crystal, symmetry, system, functional, remark, result, experimental value
Hg2SSe, P3m1, "Bi substituting for S (site 1 of 2), 1 in 8", AM05, "doubtful: the moment doesn't fit the electron count, so bands are partly filled on this k-mesh", net magnetic moment of the simulation cell (spin only) 0.669 Bohr magnetons; maximum site-projected spin moment 0.191 Bohr magnetons, -
ScZrGa2, Pmmm, "(110) surface, 9.6 Å film", PBEsol, -, workfunction 4.0 eV, -
Hg3Zn2CdS3Se3, "P31m, no. 157", -, r²SCAN, -, unit cell dimension a 7.187 angstrom; unit-cell parameter c 6.782 angstrom; ρ_calc 6.448 g/cm^3; mean nearest-neighbor separation 2.458 angstrom; min. internuclear distance 2.329 angstrom, -
CrBr3, R-3, "sheet, 2 layers", HSEsol, -, calculated band-gap energy 2.9 eV, "bulk CrBr3 (R-3): optical gap = 1.68 eV (4.2 K, optical absorption)"